* half-Heusler MnCoTe, +3% [111] uniaxial strain, lateral dimensions fixed: rMS-RPBEl magnetic moment per atom 1.3 Bohr magnetons per atom
* FeCN$_{2}$ (P-6m2): PBEsol+SOC magnetic moment per atom 0.0 Bohr magnetons per atom
* PdNi$_{2}$Al (P4/mmm): BLYP magnetic moment per atom 0.2 Bohr magnetons per atom
* NaSmO2 (I41/amd): r2SCAN+SOC magnetic moment per atom 1.2 Bohr magnetons per atom
* ZrRuNiMg (F-43m), lattice fixed to that of ZrRuNiIn: WC magnetic moment per atom 0.0 Bohr magnetons per atom
* Fe2Pt3 (I4/mmm), on the lattice of Fe2Ni3: r2SCAN magnetic moment per atom 1.3 Bohr magnetons per atom
* YCo$_{4}$Ga (F-43m), -3% [001] uniaxial strain, lateral dimensions fixed: HSE06 magnetic moment per atom 1.2 Bohr magnetons per atom [lab value: unstrained YCo4Ga (alloy, P6/mmm): saturation moment per atom = 0.7167 μB (4 K, magnetisation to 9 T)]
* Cr2FeAl (Pmmm), +1.2% biaxial strain in the (001) plane: SCAN+rVV10 (remark: doubtful) magnetic moment per atom 0.4 Bohr magnetons per atom